In the lab, unstrained MgTe (P63mc) shows a volume of 32.42 Å³/atom (diffraction). Within TPSS, NiAs-type MgTe (#194) (under biaxial strain of +3% in the (0001) plane) is found to have a volume of 28 Å³ per atom.

Within r²SCAN, Ba3Sr5Mg (Imm2) (+1.5% biaxial strain in the (010) plane) is found to have a volume of 55 Å³ per atom.